{"formula": "Yb₃LuCo₈", "sg": "P4̄m2, #115", "xc": "PBEsol", "crystallographic density Dx [g/cc]": 11.32}
{"formula": "Pb2CaAsBr2Cl", "sg": "P4/mmm", "xc": "PBEsol", "bulk modulus K [GPa]": 39}
{"formula": "Ag₂Pd₃Zn", "sg": "P4/mmm, #123", "xc": "HSE06", "average volume per atom [Å3/atom]": 15.6}
{"formula": "CdZn₂S₃", "sg": "Cc, #9", "xc": "HSE12", "calculated VBM–CBM gap [eV]": 3.13}
{"formula": "CdMgS₂", "sg": "Pmn2₁, #31", "xc": "PBEsol", "average volume per atom [Å3/atom]": 23.6}
{"formula": "MnGa", "sg": "Pm-3m", "xc": "MS-PBEl", "calculated VBM–CBM gap [eV]": 0.00}
{"formula": "HfCu₂In", "sg": "Fm3̄m, #225", "xc": "r2SCAN", "average volume per atom [Å3/atom]": 16.0}
{"formula": "InBNP", "sg": "R3m, #160", "case": "at 5 GPa", "xc": "HSEsol", "calculated lowest direct band-gap energy E_dir [eV]": 0.986}
{"formula": "ZrSi₂C₃", "sg": "Pmm2, #25", "xc": "r2SCAN", "lowest q = 0 optical phonon frequency ν_opt (minus sign if imaginary) [cm-1]": 99.38, "direction-averaged lattice contribution to the thermal conductivity at 300 K [W/(m K)]": 35.13, "orientation-averaged phonon thermal conductivity at 300 K for isotopically pure material [W/(m K)]": 38.11}
{"formula": "Sr₆S₅Te", "sg": "C2/m, #12", "xc": "GW (G0W0@r²SCAN)", "calculated lowest direct band-gap energy E_dir [eV]": 4.138}
{"formula": "baddeleyite-type NbNO", "xc": "MS1", "average volume per atom [Å3/atom]": 10.8, "measured": "volume 10.65 Å³/atom (diffraction)"}
{"formula": "In₅PAs₂Sb₂", "sg": "R3m, #160", "xc": "PBEsol", "calculated VBM–CBM gap [eV]": 0.00}
{"formula": "GaAlPSb", "sg": "P3m1, #156", "xc": "RPA@r²SCAN", "E_form [eV atom⁻¹]": -0.42}
{"formula": "HfZrTi₄", "sg": "Immm, #71", "xc": "HSE12s", "density of states within about 0.4 eV of the Fermi energy [states/eV per atom]": 0.731}
{"formula": "LaTaO4", "sg": "I41/amd", "xc": "vdW-DF-cx", "average volume per atom [Å3/atom]": 16.5, "measured": "LaTaO4 (Cmc21): volume 13.63 Å³/atom (diffraction)"}
{"formula": "Au₂ZnSiTe₄", "sg": "I4̄2m, #121", "xc": "HSE06", "E_form [eV atom⁻¹]": -0.19}
{"formula": "InAu₅Al", "sg": "P4/mmm, #123", "xc": "PET-OMat-S (machine-learned potential)", "remark": "without LO-TO splitting", "ω_max(Γ) [cm-1]": 276}
{"formula": "SrAg₂GeS₄", "sg": "I222, #23", "case": "on the lattice of BaAg2GeS4", "xc": "PBEsol", "calculated VBM–CBM gap [eV]": 0.40, "measured": "unstrained SrAg2GeS4 (tetragonal): band gap 1.73 eV"}
{"formula": "CsRbLi₂Hg₂Se₄", "sg": "Cmm2, #35", "case": "on the lattice of CsRbLi2Hg2Te4", "xc": "PBEsol", "ε∞ (isotropic average)": 4.439, "directionally averaged long-wavelength refractive index": 2.107}
{"formula": "Pd3AgCu2", "sg": "P-3m1", "xc": "EAM (force field)", "VRH shear modulus G [GPa]": 41.42, "Hill-averaged Young's modulus [GPa]": 114.1, "stiffness matrix element C11 [GPa]": 230.8, "stiffness matrix element C12 [GPa]": 130.9, "stiffness matrix element C13 [GPa]": 109.2, "stiffness matrix element C33 [GPa]": 234.8}
{"formula": "ScZrCu2Ga2", "sg": "P-6m2", "xc": "PET-MAD-S 1.6 (machine-learned potential)", "VRH shear modulus G [GPa]": 55.50, "Hill-averaged Young's modulus [GPa]": 141.4, "stiffness matrix element C11 [GPa]": 183.2, "stiffness matrix element C12 [GPa]": 80.73, "stiffness matrix element C13 [GPa]": 69.76, "stiffness matrix element C33 [GPa]": 142.5}
{"formula": "TeSe₂", "sg": "R3̄m, #166", "case": "+3% biaxial strain in the (0001) plane", "xc": "LDA+SOC", "calculated VBM–CBM gap [eV]": 0.00}
{"formula": "TiNbTa4", "sg": "F-43m", "xc": "MACE-MPA-0 (machine-learned potential)", "longitudinal wave speed cL in a polycrystal [km s⁻¹]": 4.420, "aggregate shear-wave velocity VS [km s⁻¹]": 2.060, "θD^el [K]": 257.9}
{"formula": "ZnIn2Se4", "sg": "P-42m", "xc": "evGW0@PBEsol", "calculated lowest direct band-gap energy E_dir [eV]": 1.792, "measured": "ZnIn2Se4 (alloy, I-42m): smallest direct gap 1.82 eV"}
{"formula": "TiAlMoNi", "sg": "Cmm2", "xc": "HSE06", "density of states within about 0.4 eV of the Fermi energy [states/eV per atom]": 0.584, "largest normal-mode wavenumber at the simulation cell's Brillouin-zone center [cm-1]": 347.2}
{"formula": "Sn₃Se₄Te₂", "sg": "P3m1, #156", "xc": "r²SCAN+D3(BJ)-ATM+SOC", "density of states within about 0.2 eV of the Fermi energy [states/eV per atom]": 0.164}
{"formula": "PtNi₃Al₄", "sg": "Cmmm, #65", "xc": "r²SCAN-L", "E_form [eV atom⁻¹]": -0.72}
{"formula": "Mg2SnS3O", "sg": "Cm", "xc": "r2SCAN", "remark": "without LO-TO splitting", "ω_max(Γ) [cm-1]": 572}
{"formula": "AlGa₂PAs₂", "sg": "I4̄m2, #119", "case": "+3% uniaxial strain along [100], other dimensions held", "xc": "r2SCAN", "lowest q = 0 optical phonon frequency ν_opt (minus sign if imaginary) [cm-1]": 88.98, "ε∞ (isotropic average)": 9.900, "directionally averaged long-wavelength refractive index": 3.147}
{"formula": "Ca₄P₂HI", "sg": "R3̄m, #166", "xc": "r2SCAN", "crystallographic density Dx [g/cc]": 2.831, "⟨dNN⟩ [Å]": 2.898, "cell length a [Å]": 4.244, "lattice parameter c [Å]": 39.50, "mean distance d_avg of the 6 nearest atoms from the P site [Å]": 2.829}
{"formula": "silicon disulfide", "sg": "Pna2₁, #33", "case": "-0.75% biaxial strain in the (001) plane", "xc": "PET-OMAD-S (machine-learned potential)", "average volume per atom [Å3/atom]": 21.3, "measured": "unstrained SiS2 (I-42d): volume 21.34 Å³/atom (diffraction)"}
{"formula": "Ca₂MgAsSb", "sg": "Cmc2₁, #36", "xc": "PBEsol", "remark": "without LO-TO splitting", "ω_max(Γ) [cm-1]": 279}